Calculated properties

Ba2MgAs2 (Cmc21)
functional: DFT-r2SCAN
remark: without LO-TO splitting
highest optical phonon frequency at Γ: 250 cm⁻¹

Rh2PtCu3 (Amm2)
functional: DFT-HSE06
remark: without LO-TO splitting
highest optical phonon frequency at Γ: 231 cm⁻¹

indium vanadate (Pnc2)
functional: DFT-PBEsol
remark: without LO-TO splitting
highest optical phonon frequency at Γ: 862 cm⁻¹
expt.: InVO4 (Cmcm): highest zone-centre phonon 918 cm⁻¹ (Raman)

Pb1 S1 Se3 Zn3 (Pmm2)
functional: DFT (LDA)
remark: without LO-TO splitting
highest optical phonon frequency at Γ: 300 cm⁻¹

LaNiSi2 (R-3m)
functional: DFT-PBEsol
remark: without LO-TO splitting
highest optical phonon frequency at Γ: 328 cm⁻¹

trigonal barium disilicide, +0.75% biaxial strain parallel to (101̄0)
functional: DFT-PBEsol
remark: without LO-TO splitting
highest optical phonon frequency at Γ: 414 cm⁻¹
expt.: BaSi2 (orthorhombic, Pnma): highest zone-centre phonon 486 cm⁻¹ (film, Raman microscopy)

Ag5 Mg1 Sr1 (I4̄m2)
functional: DFT-PBEsol
remark: without LO-TO splitting
highest optical phonon frequency at Γ: 270 cm⁻¹

Be1 Hg3 S4 (I4̄2m)
functional: r2SCAN+D3(BJ)-ATM
remark: without LO-TO splitting
highest optical phonon frequency at Γ: 501 cm⁻¹

Zr3Pt3Ge2C (I-4m2)
functional: PET-OMAD-S (machine-learned potential)
remark: without LO-TO splitting
highest optical phonon frequency at Γ: 253 cm⁻¹

Pt4AgTiCu4 (Pmmm), -1.5% biaxial strain in the (100) plane
functional: CHGNet 0.3.0 (machine-learned potential)
remark: without LO-TO splitting
highest optical phonon frequency at Γ: 200 cm⁻¹

Al1 Cr1 F6 (R3̄)
functional: DFT-HSE06
remark: without LO-TO splitting
highest optical phonon frequency at Γ: 689 cm⁻¹

Ge1 S1 Y2 (R3̄m)
functional: DFT-r2SCAN
remark: without LO-TO splitting
highest optical phonon frequency at Γ: 244 cm⁻¹

Al1 In1 O6 W1 (P3̄1c)
functional: r2SCAN+D3(BJ)-ATM
remark: without LO-TO splitting
highest optical phonon frequency at Γ: 831 cm⁻¹

S1 Te1 Zn2 (R3m), +5.4% shear, axes [0001] and [11̄00]
functional: DFT-r2SCAN
remark: without LO-TO splitting
highest optical phonon frequency at Γ: 326 cm⁻¹

In1 O3 Sb1 (R3m)
functional: SevenNet-0 (machine-learned potential)
remark: without LO-TO splitting
highest optical phonon frequency at Γ: 637 cm⁻¹

Hg4 S5 Zn1 (I4̄m2), +1% uniaxial strain parallel to [100]
functional: DFT-r2SCAN
remark: without LO-TO splitting
highest optical phonon frequency at Γ: 280 cm⁻¹

Ru1 Ta1 V1 W1 (F4̄3m)
functional: DFT-PBEsol
remark: without LO-TO splitting
highest optical phonon frequency at Γ: 225 cm⁻¹

vanadium ditelluride (R3m), using the TaTe₂ cell parameters
functional: r2SCAN+rVV10
remark: without LO-TO splitting
highest optical phonon frequency at Γ: 282 cm⁻¹

Zr5Hg (P4/mmm)
functional: DFT-r2SCAN
remark: without LO-TO splitting
highest optical phonon frequency at Γ: 190 cm⁻¹

YPd2Al3 (P6/mmm)
functional: HISS
remark: without LO-TO splitting
highest optical phonon frequency at Γ: 446 cm⁻¹

F5 Rb4 Tl1 (I4)
functional: DFT-PBEsol
remark: without LO-TO splitting
highest optical phonon frequency at Γ: 202 cm⁻¹

NiAsSe (Pmn21)
functional: DFT-PBEsol
remark: without LO-TO splitting
highest optical phonon frequency at Γ: 265 cm⁻¹

AuRhO2 (P63/mmc)
functional: DFT-PBEsol
remark: without LO-TO splitting
highest optical phonon frequency at Γ: 634 cm⁻¹

CdHg2ZnTeS3 (Amm2), +2.25% shear strain between [010] and [001]
functional: PET-MAD-S 1.6 (machine-learned potential)
remark: without LO-TO splitting
highest optical phonon frequency at Γ: 286 cm⁻¹

NiWF6 (R-3)
functional: DFT-HSE06
remark: without LO-TO splitting
highest optical phonon frequency at Γ: 659 cm⁻¹

Mo2 Pt1 S8 W1 (P6̄m2)
functional: GFN1-xTB (tight binding)
remark: doubtful: it relaxed to a cell whose proportions differ from the given one's by over 8%; without LO-TO splitting
highest optical phonon frequency at Γ: 440 cm⁻¹

Cd3 Hg2 S7 Zn2 (R3m)
functional: DFT-PBEsol
remark: without LO-TO splitting
highest optical phonon frequency at Γ: 325 cm⁻¹

SrAl4O7 (C2/c), +2% uniaxial strain along [010]
functional: DFT-PBEsol
remark: without LO-TO splitting
highest optical phonon frequency at Γ: 919 cm⁻¹

Cd1 O4 Zn3 (R3m), -0.8% biaxial strain parallel to (112̄0)
functional: DFT-HSE06
remark: without LO-TO splitting
highest optical phonon frequency at Γ: 597 cm⁻¹

ScIn3GaN5 (R3m)
functional: PET-OMAD-S (machine-learned potential)
remark: without LO-TO splitting
highest optical phonon frequency at Γ: 661 cm⁻¹

As3 Be2 P1 Sn2 (C2), +3% biaxial strain parallel to (001)
functional: PET-OMAD-S (machine-learned potential)
remark: without LO-TO splitting
highest optical phonon frequency at Γ: 516 cm⁻¹

indium monoselenide (C2/m), +1.5% biaxial strain parallel to (100)
functional: HSE06+D3
remark: without LO-TO splitting
highest optical phonon frequency at Γ: 227 cm⁻¹
expt.: unstrained InSe (γ (3R), R3m): highest zone-centre phonon 225 cm⁻¹ (single crystal, A1 nonpolar mode, Raman scattering)